First-principles data

| Compound | Symmetry | System | Method | Result | experiment |
|---|---|---|---|---|---|
| TaWMo2S8 | P3m1, #156 | +1% equibiaxial strain in (0001) | r2SCAN+D3(BJ) | volume 19 Å³/atom | - |
| RbPtO6I | P312, #149 | at the lattice parameters of KPtO6I | r2SCAN | mean distance to the nearest neighbour 2.009 Å; mean distance from the Rb site to its 6 nearest neighbours 2.733 Å | - |
| Ba4CaTe5 | I4/mmm | - | HLE16 | mean electronic relative permittivity 4.793; long-wavelength refractive index (mean over directions) 2.189 | - |
| CaNb2O6 | C2/m, #12 | -1% equibiaxial strain in (001) | BEEF-vdW | volume 14 Å³/atom | unstrained CaNb2O6 (Pbcn): volume 12.41 Å³/atom (diffraction) |